How well do first-principles methods describe Lu2Ru3Si5 (P4/mnc)?

### Volume
| source | value | notes |
|---|---|---|
| r²SCAN | 15.54 Å³/atom | calculated |
| measured | 15.69 Å³/atom | diffraction |